Simulation summary

Formula; Space group; Functional; Remark; Average volume per atom [Å³ per atom]; measured
YAl2Si2 (yttrium aluminum silicide); P-3m1; SevenNet-0 (machine-learned potential); -; 20; volume 20.06 Å³/atom (diffraction)
HfS2 (hafnium sulfide); C2/m; PBE+D3(BJ); -; 22; -
MnFe2Co2; C2/m; PET-OMat-S (machine-learned potential); -; 12; -
LiCa2Mg2B3N6; Fmmm; r2SCAN; -; 11; -
Sb4Se3SI4; Pm; SevenNet-0+D3(BJ) (machine-learned potential); -; 31; -
ordered In0.5Ga0.5Se; P4/mmm; PET-MAD-S 1.6 (machine-learned potential); -; 23; -
Ga2SbBi; I-42d; PBE; -; 32; -
Sc4AlRu3; Im-3m; PBE; -; 17; -
CrMnTe2; P-3m1; MACE-MPA-0 (machine-learned potential); doubtful: it relaxed to a cell whose proportions differ from the given one's by over 8%; 23; -
ordered Mg0.5Zn0.5F2; I4_1md; PBEsol; -; 11; -
Mn-Cu-Au-In compound Mn2CuAuIn8; P422; PET-OMat-S (machine-learned potential); not the ground state; 21; -
Si2GeC; Pm; PBE; -; 16; -
AlN (aluminum nitride); P-6m2; r²SCAN+rVV10; -; 12; AlN (P63mc): volume 10.43 Å³/atom (diffraction)
K2LiLaCl6 (potassium lithium lanthanum chloride); Fm-3m; PBE; -; 30; -
Au; Im-3m; MACE-MPA-0 (machine-learned potential); -; 18; Au (Fm-3m): volume 16.88 Å³/atom (293 K, diffraction)
NaSbSe2; Fd-3m; MACE-MPA-0 (machine-learned potential); -; 26; -